First-principles data

Formula; Space group; System; Method; Remark; Result; experiment
tetragonal VFePtPd; I-4m2; -; mBEEF; doubtful; atomic volume 13.8 Å³ per atom; -
tetragonal Y₃Ni₂Cu; P4/mmm; -; TASK; -; electronic DOS in a window of about ±0.2 eV centered on the Fermi energy 0.608 states/eV per atom; -
tetragonal FeCuS; P4/nmm; -; r2SCAN meta-GGA; -; "elastic constant C33 63.94 GPa; elastic constant C44 5.40 GPa; isotropic Poisson ratio (VRH) 0.303"; -
MgMn2Se2Te; Imm2; -; PET-OMat-S (machine-learned potential); not the ground state; ΔH_f -0.56 eV atom⁻¹; -
monoclinic In₂PbBr₂I₂; C2/m; -; DFT (PBEsol); -; ΔH_f -0.75 eV atom⁻¹; -
Rh3In2S2; R-3m; -; HSE06 hybrid DFT; -; electronic DOS in a window of about ±0.2 eV centered on the Fermi energy 0.329 states/eV per atom; -
LiInS2; R3m; -; DFT (PBEsol); -; "frequency of the lowest Γ-point optical mode (negative values denote imaginary frequencies) 56.56 1/cm; κ_l,avg (300 K) 9.825 W/(m·K); lattice contribution to the thermal conductivity normal to the c axis at 300 K 12.75 W/(m·K); direction-averaged lattice contribution to the thermal conductivity at 300 K with every element isotopically pure 9.919 W/(m·K)"; LiInS2 (Pna21): thermal conductivity 0.076 W/(cm K), or 7.6 W/(m K)
Zr2PbGeS6Se2; Cm; +1% biaxial strain in the (100) plane; rVV10; -; theoretical smallest valence-to-conduction band gap at the same k-point 0.844 eV; -
trigonal TiZrSSe₃; P3m1; keeping the TiMoSSe₃ lattice; BEEF-vdW; -; electronic DOS in a window of about ±0.2 eV centered on the Fermi energy 0.351 states/eV per atom; -
tetragonal CuIn₄AlSe₈; P-42m; -; DFT-LDA; -; atomic volume 25.9 Å³ per atom; -
trigonal SiGe; P3m1; -; DFT (PBEsol); without LO-TO splitting; ω_max(Γ) 406 1/cm; Si0.5Ge0.5 (diamond-type random alloy, Fd-3m): highest zone-centre phonon 490 cm⁻¹ (film, 300 K, Raman scattering)
tetragonal SrCa₂LaRh; P4/mmm; -; PET-OMat-S (machine-learned potential); -; bulk elastic modulus 28 GPa; -